Computed values

Task: estimate the CHGNet 0.3.0 (machine-learned potential) result for L10 NiFe (P4/mmm, #123) (+1.8% shear strain between [110] and [001]).
Answer: wavenumber of the lowest-lying optical phonon at the Brillouin zone centre (negative if imaginary) 130.6 1/cm

Q: What does revPBE give for Mn2NiAuBi2 (R3m, #160) (remark: doubtful: it includes the strain energy of another functional's geometry)?
A: The enthalpy of formation is 0.06 eV/atom.

Task: estimate the PBE result for LaFeO2S (P4/mmm, #123).
Answer: volume 14.4 A^3/atom

Task: estimate the LAK result for NbNiSi (F-43m, #216) (remark: without LO-TO splitting).
Answer: highest Γ-point phonon frequency 292 1/cm

Q: What does HSEsol give for Ba2TiSnO6 (Fm-3m, #225)?
A: The theoretical electronic band gap is 4.39 eV.

Task: estimate the r2SCAN result for Al4ZrC4 (P-3m1, #164) (-2% uniaxial strain along [1-100]).
Answer: lattice constant a 3.295 Å, lattice parameter c 22.05 Å, ρ 3.907 g/cm^3, mean NN distance 2.028 Å, shortest Al–X distance (X in the first shell) 1.916 Å and longest center-to-vertex distance in the Al coordination polyhedron 2.189 Å
In experiments on unstrained Al4ZrC4 (P-3m1), a = 3.325, c = 21.972 Å (X-ray powder diffraction).

Task: estimate the PBEsol result for LaLuFe2O6 (R32, #155).
Answer: D(E) averaged from about 0.2 eV below to about 0.2 eV above E_F 0.543 states/eV per atom, spin polarization near E_F -67.73 % and highest spin magnetic moment among all atomic sites 2.362 Bohr magnetons

Task: estimate the PET-OMAD-S (machine-learned potential) result for Sn2GeS3 (P-3m1) (remark: without LO-TO splitting).
Answer: highest Γ-point phonon frequency 224 1/cm